Simulation summary

MACE-MPA-0 (machine-learned potential) run on KSbS2(001) slab (space group #15), film thickness 5.9 Å finished: E_surf = 0.11 J/m²
r²SCAN run on PdPtSi2 (space group #11) finished: DOS within ~0.4 eV of EF = 0.247 states/eV per atom
PBEsol run on α-silicon nitride (space group #159), neutral nitrogen vacancy defect (VN) (site 2 of 4), 28 atoms per supercell finished: calculated widest DOS gap near the Fermi level EF = 2.429 eV, calculated gap between the highest occupied and lowest unoccupied levels = 0.000 eV; vs measured: undoped Si3N4 (P31c): optical gap 5.6 eV (powder, diffuse reflectance edge)
PBE run on CuAlTe2 (space group R-3m), (11-20) surface, 4.0 Å film finished: E_vac − E_CBM = 3.34 eV
rev-vdW-DF2 run on Mo2W(001) slab (space group #69), film thickness 13.4 Å finished: E_surf = 3.11 J/m²
HSE06 run on tetragonal perovskite lead titanium oxide, tantalum incorporated on the titanium sublattice (TaTi), 25% Ta-doped finished: calculated widest DOS gap near the Fermi level EF = 2.343 eV, calculated gap between the highest occupied and lowest unoccupied levels = 0.420 eV, total spin moment per cell = 0.996 μB, largest local magnetic moment (spin contribution) = 0.717 μB
PBE run on L10 NiFe (space group P4/mmm), (110) surface, 8.9 Å film finished: net magnetic moment μ = 1.71 μB per atom
WC run on B20 ruthenium monosilicide, germanium incorporated on the silicon sublattice (GeSi), sublattice concentration 1/16 (remark: doubtful: it includes the strain energy of another functional's geometry) finished: substitution energy E_sub = 0.92 eV
PBE run on Al9NbTa2(100) slab (space group #12), film thickness 13.6 Å finished: WF = 4.10 eV
PBEsol run on rhombohedral perovskite lanthanum gallate finished: lattice parameter a = 5.526 Å, lattice constant c = 13.28 Å, mass density = 7.282 g/cc, avg. NN distance rNN = 2.060 Å, mean nearest-neighbour (NN) distance of gallium for a coordination number of 6 = 1.975 Å; vs measured: a = 5.579, c = 13.54 Å (high-temperature, LaAlO3 type, high-temperature phase, hexagonal axes); LaGaO3 (perovskite, Pnma): density 7.208 g/cm³ (from unit-cell volume)
PBE run on TaVC2(10-10) slab (space group #166), film thickness 5.2 Å finished: WF = 4.25 eV
MACE-MPA-0 (machine-learned potential) run on MoTaS2Se2 (space group #156), tellurium incorporated on the selenium sublattice (TeSe) (next to 3 Mo), sublattice concentration 1/8 (remark: doubtful: it includes the strain energy of another functional's geometry) finished: substitution energy E_sub = 0.60 eV
PBEsol run on cubic cadmium(II) fluoride(110) slab, film thickness 3.9 Å finished: ionization energy = 7.87 eV; vs measured: CdF2 (Fm-3m): ionisation energy 11.7 eV (photoemission threshold, UPS)
optB86b-vdW run on Zr2HfS5Se (space group #156), arsenic incorporated on the selenium sublattice (AsSe), sublattice concentration 1/4 (remark: doubtful: the moment doesn't fit the electron count, so bands are partly filled on this k-mesh) finished: total spin moment per cell = 0.549 μB, largest local magnetic moment (spin contribution) = 0.118 μB
r²SCAN run on Ni3Fe2, (001) film, ≈13-Å-thick layer, film plane {110} in the underlying cubic frame finished: net magnetic moment μ = 1.60 μB per atom
optB88-vdW run on Bi2MnTe4 (space group #166), sheet, 2L finished: cleaving energy = 0.33 J/m²
PBE+D3 run on CuGaS2 (copper gallium disulfide) (space group #31), (100) facet, film thickness 3.8 Å finished: E_vac − E_CBM = 4.05 eV
PBEsol run on Ag5Ba (space group #191), neutral silver vacancy defect (VAg) (8-fold site), 36 atoms per supercell finished: mean radial displacement of the defect's first coordination shell (positive outward) = 0.013 Å, largest displacement of a host atom = 0.050 Å
PBEsol run on CuTi(11-20) slab (space group #187), film thickness 4.0 Å finished: calculated Eg = 0.00 eV
HSE06 run on rock-salt potassium fluoride(001) slab, film thickness 21.3 Å finished: E_vac − E_CBM = 0.82 eV
PET-OMat-S (machine-learned potential) run on HfCo2Si2 (space group #139), neutral hafnium vacancy defect (VHf), 25-atom supercell, referenced to the pure elements finished: defect formation enthalpy ΔHf = 3.82 eV
PBEsol+D3 run on Sn2SSe3 (space group #8), sheet, 3L (remark: doubtful) finished: conduction-band effective mass = 0.35 mₑ
PBE run on GeSiCSn (space group R3m), (11-20) surface, 11.2 Å film finished: DOS within ~0.2 eV of EF = 0.168 states/eV per atom
r²SCAN run on BiSbSe2Te, silicon incorporated on the antimony sublattice (SiSb) in a sheet, sublattice concentration 1/7 (remark: doubtful) finished: E_vac − E_CBM = 4.62 eV